Calculated properties

compound	symmetry	system	method	result	experimental value
CaGdIr₂H₄	Amm2	-	r²SCAN	calculated density 9.58 g cm⁻³; cohesion energy 4.30 eV per atom; total DOS at the Fermi energy 0.175 per eV per atom	-
CdHfF₆	Fm3̄m	-	r²SCAN	cell volume per atom 18.7 Å^3/atom	-
DyGa₃	Pm3̄m	-	r²SCAN, quasi-harmonic to first order	average linear CTE at 300 K (r2SCAN) 18.3 ppm/K; r2SCAN Grüneisen parameter γ at 300 K 1.88; thermal pressure coefficient αK_T at 300 K calculated with r²SCAN 4.03 MPa/K	-
MgCrHf₂N₄	I4̄m2	-	r²SCAN	shear elastic modulus 164.3 GPa; modulus of elasticity 395 GPa	-
KMgBi	P4/nmm	-	HSE06	computed lowest direct bandgap 1.00 eV	band gap 0.02 eV (single crystal, 5.2 K, scanning tunnelling spectroscopy)
PtZnSn	F4̄3m	-	r²SCAN+rVV10	width of the hyperbolic energy window 0.00 eV; C* value in CIELAB colour space 40; lightness L* 89; CIELAB a* -2; b* value 40; smallest principal value of ħω_p 8.18 eV	-
potassium pentavanadate	P31m	gap: G0W0	the Bethe-Salpeter equation (on r²SCAN's bands)	BSE-calculated electron–hole binding energy of the lowest-lying spin-singlet exciton 1.170 eV; E(first bright exciton) − E(S_1) 200 meV; energy of the first non-dark singlet exciton relative to the lowest singlet 200 meV; total oscillator strength of the lowest bright exciton 0.41 per nm³; polarization-maximized oscillator strength of the lowest bright excitonic transition 0.6 per nm³; energy of the lowest singlet exciton relative to the lowest triplet 137.4 meV	-
Sc4Se5	I4/m	-	r²SCAN	smallest principal value of ħω_p 3.18 eV; solar-weighted absorptance of a planar surface 64 %; light transmittance τ_v of a layer of thickness 200 nm under daylight illumination 9 %	-
CeMn₂B₆	Immm	-	GGA-PBE	highest magnetic moment on any atom 0.97 μ_B; saturation magnetization 0.00 T; Fermi-level spin polarization magnitude 0.0 %; E(lowest non-FM order) − E(FM) -20 meV per magnetic atom	-
AgIn3Se5	C222	-	r²SCAN+rVV10	calculated density 5.56 g cm⁻³; decomposition energy (negative if stable) 9 meV per atom; cohesion energy 3.33 eV per atom	-
CsKSn₂P₂	P6₃/mmc	-	r²SCAN with spin-orbit coupling	spin splitting at the top of the valence band with the r2SCAN meta-GGA 0.000 meV; r2SCAN-calculated Rashba SOC parameter α of the VB edge 0.00 eV Å; spin splitting at the bottom of the conduction band with the r2SCAN meta-GGA 0.000 meV; r²SCAN conduction-band-edge Rashba constant 0.00 eV Å; ΔE_valley (VBM, r2SCAN) 0.000 meV	-
AcCu₂Al₂	I4/mmm	-	r²SCAN	cell volume per atom 19.8 Å^3/atom	-
yttrium oxycarbonate	Cmcm	-	HSE06	computed lowest direct bandgap 6.01 eV; calculated density 4.63 g cm⁻³; decomposition energy (negative if stable) 30 meV per atom	-
Pd₅CdAs	P4/mmm	-	r²SCAN+rVV10	solar-weighted absorptance of a planar surface 38 %; −ε_1/ε_2 at 633 nm 0.23; spectral reflectance at 633 nm 60 %; light transmittance τ_v of a layer of thickness 10 nm under daylight illumination 22 %; reflectance difference between polarizations at 633 nm 2 points; ⟨ε_2^inter⟩ (λ = 800–2500 nm) 33.5	-
Li2Tl2In	I4/mmm	-	r²SCAN	net magnetic moment μ 0.00 μ_B/atom	-
Sm2CoAlO6	R-3	-	r²SCAN+U	shear elastic modulus 116 GPa; modulus of elasticity 295 GPa	-